Simulation summary

rock-salt ZrN by r²SCAN -> electron-phonon coupling constant λ 0.850, electrons' mean free path at 300 K 4.753 nm; vs measured: electron–phonon coupling constant = 0.67
A15 Mo$_{3}$Ge by GGA-PBEsol -> formation energy -0.20 eV per atom; vs measured: formation enthalpy = -21 kJ/mol
TiNbB (P3m1) by GGA-PBE -> density of states within about 0.2 eV of the Fermi level 0.769 states/eV per atom, mean Fermi velocity 2.572 10⁵ m/s
Heusler LuCu2In (Fm-3m) by PET-OMAD-S (machine-learned potential) -> bulk modulus 95 GPa
zinc-blende CdTe (F-43m), +1.5% biaxial strain in the (111) plane by r²SCAN+D3(BJ) -> volume 35.3 Å³ per atom; vs measured: unstrained CdTe (F-43m): volume = 34.01 Å³/atom (diffraction)
Tl (P6$_{3}$/mmc), at 2 gigapascals by GGA-PBEsol -> bulk modulus 47 GPa; vs measured: Tl (P63/mmc) at ambient pressure: bulk modulus = 35.9 GPa (298 K, isothermal)
K$_{2}$Pt (Fm$\bar{3}$m) by GW (G₀W₀@PBE) -> calculated smallest direct gap 2.516 eV
berndtite (SnS$_{2}$) (P$\bar{3}$m1), +2% equibiaxial strain in (0001) by PBE+D3(BJ) -> lattice constant a 3.741 Å, lattice constant c 5.690 Å, density 4.402 g/cm³, mean distance to the nearest neighbour 2.603 Å, shortest distance from Sn to its first shell of neighbours 2.603 Å, longest distance from Sn to its first shell of neighbours 2.603 Å; vs measured: unstrained SnS2 (C6 (CdI2 type), P-3m1): a = 3.66 Å; unstrained SnS2 (hexagonal, P-3m1): density = 4.5 g/cm³